Calculations on tetragonal CsO2 (space group I4/mmm) with vdW-DF2 yield a volume of 24.9 Å³ per atom. As measured, it has a volume of 24.55 Å³/atom (diffraction).
Calculations on hcp zinc (space group No. 194) with r2SCAN yield a volume of 14.5 Å³ per atom. Experimentally, it has a volume of 15.21 Å³/atom (diffraction).
With HSE06+D3, we obtain for monoclinic CuHg(SeO3)2 (space group No. 14) a volume of 14.3 Å³ per atom. When it is measured, the volume is 14.51 Å³/atom (293 K, diffraction).
Calculations on garnet-type Co3Al2Si3O12 with B3LYP yield a volume of 9.6 Å³ per atom. In the lab, it shows a volume of 9.40 Å³/atom (diffraction).
With RPBE, we obtain for alpha-lithium orthoborate a formation energy of -2.14 eV per atom.
Calculations on 1T-titanium ditelluride (space group No. 164) with BLYP (remark: it relaxed far from the starting structure) yield a volume of 57.9 Å³ per atom. Experiment gives it a volume of 26.76 Å³/atom (diffraction).
Calculations on chiolite Na5Al3F14 with rev-vdW-DF2 yield a volume of 11.8 Å³ per atom. As measured, it has a volume of 11.63 Å³/atom (diffraction).
With HSE06, we obtain for orthorhombic Na2ZnSn2S6 (space group No. 43) a formation energy of -0.81 eV per atom.
Calculations on CuH (space group P63mc) with revPBE yield a lattice constant a of 2.885 Å and a lattice constant c of 4.613 Å. In experiments on it, a = 2.89, c = 4.61 Å (wurtzite, X-ray and neutron diffraction).
With r2SCAN0, we obtain for O'3-sodium nickel oxide (space group No. 12) a volume of 9.6 Å³ per atom. Measurements on it find a volume of 9.98 Å³/atom (diffraction).
With PBE+U, we obtain for stannite copper cobalt tin sulfide (remark: without LO-TO splitting) a highest zone-center phonon frequency of 325 cm⁻¹.
With r2SCANh, we obtain for orthorhombic aluminum oxychloride (space group No. 59) a lattice constant a of 3.142 Å, a lattice constant b of 3.611 Å and a lattice constant c of 8.091 Å. Measurements on it find a = 3.61, b = 3.62, c = 7.67 Å (diffraction, on the paper's own axes).
With BLYP, we obtain for orthorhombic CaBi2 (space group No. 63) a lattice constant a of 4.848 Å, a lattice constant b of 17.993 Å and a lattice constant c of 4.662 Å. Experimentally, it has a = 4.697, b = 17.069, c = 4.613 Å (diffraction, on the paper's own axes).
With r2SCAN0, we obtain for hcp Mg (space group P63/mmc) an isotropic shear modulus of 27.9 GPa, an isotropic Young's modulus of 68.0 GPa, an isotropic Poisson's ratio of 0.217, an elastic constant C11 of 75.6 GPa, an elastic constant C12 of 24.6 GPa and an elastic constant C13 of 19.1 GPa. Experimentally, Mg (P63/mmc) has a shear modulus of 17 GPa (298 K, annealed), a Young's modulus of 45 GPa (hcp, 298 K), a Poisson's ratio of 0.28 (hcp), a C11 of 59.74 GPa (single crystal, 298 K, adiabatic, ultrasonic pulse), a C12 of 25.7 GPa (hexagonal, single crystal, 298 K, adiabatic) and a C13 of 21.4 GPa (single crystal, 298 K, adiabatic, ultrasonic pulse).
With PBEsol, we obtain for monoclinic FeTe2O5Br (space group No. 14) a theoretical least direct gap of 0.85 eV.
With r2SCAN, we obtain for chromium germanium carbide MAX phase an isotropic shear modulus of 82.7 GPa, an isotropic Young's modulus of 192 GPa, an isotropic Poisson's ratio of 0.162, an elastic constant C11 of 209 GPa, an elastic constant C12 of 76.5 GPa and an elastic constant C13 of 25.5 GPa. Experimentally, it has a shear modulus of 80 GPa (211 MAX phase), a Young's modulus of 208 GPa (211 MAX phase) and a Poisson's ratio of 0.29 (ultrasound).
Calculations on chalcopyrite ZnSiP2 (space group I-42d) with r2SCAN+D4 yield a static dielectric constant of 11.2. Measurements on ZnSiP2 (I-42d) find a static permittivity of 11.52 (average over crystal directions).
With LC-ωPBE, we obtain for HoNiSb (space group F-43m) (on the r2SCAN structure) (remark: 4f levels left out) a theoretical band gap of 4.00 eV. As measured, it has a band gap of 0.15 eV (thermal activation gap).
Calculations on tetragonal bismuth oxychloride (space group No. 129) with B3LYP (remark: it relaxed far from the starting structure; the highest of several in any direction) yield a LO phonon at Γ of 537 cm⁻¹.
Calculations on monoclinic potassium metasilicate (space group No. 14) with PBE+D3 yield a lattice constant a of 6.270 Å, a lattice constant b of 12.791 Å, a lattice constant c of 15.736 Å and a cell angle β of 107.36 degrees.
With rVV10, we obtain for B2 LaMg (space group Pm-3m) a formation energy of -0.12 eV per atom. As measured, it has a formation enthalpy of -17.991 kJ/mol (298 K).
Calculations on khatyrkite (copper dialuminide) with r2SCAN yield an isotropic shear modulus of 43.7 GPa, an isotropic Young's modulus of 116 GPa, an isotropic Poisson's ratio of 0.331, an elastic constant C11 of 196 GPa, an elastic constant C12 of 81.1 GPa and an elastic constant C13 of 67.5 GPa. As measured, it has a shear modulus of 41.4 GPa (4.2 K, ultrasonic pulse-echo), a Young's modulus of 110 GPa and a Poisson's ratio of 0.34 (4.2 K, ultrasonic pulse-echo).
With r2SCAN+D3, we obtain for orthorhombic holmium cobaltite (space group No. 62) a lattice constant a of 5.399 Å, a lattice constant b of 7.302 Å and a lattice constant c of 5.074 Å. When HoCoO3 (Pnma) is measured, a = 5.416, b = 7.375, c = 5.144 Å (diffraction, on the paper's own axes).
Calculations on LBO (lithium triborate) with HSE06 yield a formation energy of -2.52 eV per atom. Experimentally, it has a formation enthalpy of -2335.9 kJ/mol (orthorhombic, 298 K).